Simulation summary

HSE06@PBE predicts that ordered Mg0.5Cd0.5S (11-20) [R-3m, rhombohedral] (3.8 Å thick) has a computed band gap of 2.49 eV.

r2SCAN+D4 predicts that bromellite (beryllium oxide) has a computed band gap of 8.51 eV. When it is measured, the band gap is 10.4 eV.

DFT-r2SCAN predicts that BiLaSr (100) [I4/mmm, tetragonal] (4.9 Å thick) has a computed band gap of 0.00 eV.

PBE0@PBE predicts that cesium tin(IV) iodide (111) [Fm-3m, cubic] (7.0 Å thick) has a computed band gap of 2.19 eV.

non-SCC DFTB+LJ (tight binding) predicts that the (10-11) surface of C [R-3] (3.9 Å film, hydrogen-capped) has a computed band gap of 7.85 eV. When bulk C (phase not stated) is measured, the band gap is 5.48 eV (0 K, indirect).

DFT-r2SCAN gives cubic strontium fluoride (111) (6.6 Å thick) a computed band gap of 7.16 eV.

HSE06@PBE predicts that the (110) surface of zinc-blende CdTe [F-43m] (11.4 Å film) has a computed band gap of 2.01 eV. In experiments on bulk CdTe (F-43m), the band gap is 1.45 eV (bulk).

DFT-HSE06 gives ordered Sn0.5Si0.5O2 [Cmmm, orthorhombic] a computed band gap of 4.10 eV.

PW91 gives AlInScN3 (11-20) [P3m1, trigonal] (7.9 Å thick) a computed band gap of 0.34 eV.

DFT (LDA) predicts that TlCu2Te2 [I4/mmm, tetragonal] has a computed band gap of 0.00 eV.

r2SCAN+rVV10 predicts that Nb2CN [Pmmn, orthorhombic] has a computed band gap of 0.00 eV.

DFT (LDA) gives a 2D sheet of β-gallium selenide [P6_3/mmc, hexagonal] (2 layers thick) a computed band gap of 1.33 eV. Experimentally, GaSe (P63/mmc) has a band gap of 2.3 eV (film, 3 layers, 77 K, scanning tunnelling spectroscopy).